Computed values

RbScTe2 [R-3m] was studied in PBEsol, where its electron effective mass equals 0.58 m0. ZrP$_{2}$O$_{6}$H$_{2}$ [P$\bar{3}$m1] was studied in HSE06+D3(BJ), where its computed E$_{g}$ (direct) equals 6.161 eV. LuTa$_{3}$O$_{9}$ [Pnma] was studied in r2SCAN, where its cell volume per atom equals 11.5 A^3/atom. LiH [Fm-3m] was studied in PBEsol, where its bulk modulus B$_{0}$ equals 38 GPa. When LiH (Fm-3m) is measured, the bulk modulus is 35.3 GPa (polycrystal, 298 K, isothermal, 6Li isotope, Born-Mayer fit, static compression). Within PBEsol, RuMo$_{4}$Ni [P3m1] (at a pressure of 7.5 GPa) is found to have an electronic DOS in a window of about ±0.2 eV centered on the Fermi energy of 0.936 states/eV per atom. Within r2SCAN, LaCrCl$_{2}$F$_{4}$ [I4/mmm] (ferromagnetic) is found to have a cell volume per atom of 22.9 A^3/atom. germanium tetrahydride [P2$_{1}$2$_{1}$2$_{1}$] was studied in G0W0+BSE, where its binding energy of the lowest zero-momentum exciton equals 1.178 eV, its energy of the lowest optically active exciton equals 8.275 eV, its optical absorption threshold at 10 per micron equals 8.056 eV, its spectral reflectance at 589 nm equals 5.392 %, its refractive index n (λ = 589 nm) equals 1.605 and its refractive index n (λ = 193 nm) equals 1.952. AuPb [P6$_{3}$/mmc] was studied in r2SCAN-L, where its cell volume per atom equals 26.3 A^3/atom. LaLi$_{3}$Al$_{2}$ [P6/mmm] was studied in HSE12s, where its cell volume per atom equals 21.2 A^3/atom. Within PET-MAD-S 1.6 (machine-learned potential), ScAuSn [P$\bar{6}$2m] is found to have a cell volume per atom of 21.0 A^3/atom. Experiment gives ScAuSn (F-43m) a volume of 22.04 Å³/atom (diffraction). Within PBEsol, YCd$_{4}$ [Pmma] is found to have a bulk modulus B$_{0}$ of 64 GPa. Within AM05, K$_{4}$Pt$_{2}$Te$_{3}$Se [Cm] (+0.8% isotropic strain within the (100) plane) is found to have a m$_{h}$* (harmonic average over directions) of 1.464 m0.